Au1 Cs3 Ge4 (Pmmn, No. 59) was studied in GGA-PBEsol, where its ρ equals 5.249 g cm⁻³, its average nearest-neighbor distance ⟨d_NN⟩ equals 2.942 angstrom, its cell length a equals 7.101 angstrom, its b-axis length equals 12.94 angstrom, its lattice parameter c equals 6.103 angstrom and its average distance d_avg from Cs to the 12 nearest atoms equals 3.871 angstrom. In experiments on it, a = 7.179, b = 12.993, c = 6.122 Å (diffraction, on the paper's own axes).

Within GGA-PBE, the (10-10) surface of ZnGeN2 (R-3m) (5.2 Å film) is found to have an average nearest-neighbor distance ⟨d_NN⟩ of 1.935 angstrom, a film thickness (nucleus to nucleus) of 6.992 angstrom and a closest atom–atom distance of 1.888 angstrom.

Al1 As1 P1 Y1 (Pmm2, No. 25) was studied in AM05, where its calculated maximum gap around the Fermi energy equals 0.579 eV and its calculated electronic gap between occupied and empty levels equals 0.579 eV.

Within GGA-PBE, the Al1 N6 Sc5 (100) surface (C2/m, No. 12) (6.7 Å film) is found to have a surface energy γ of 1.06 J/m^2.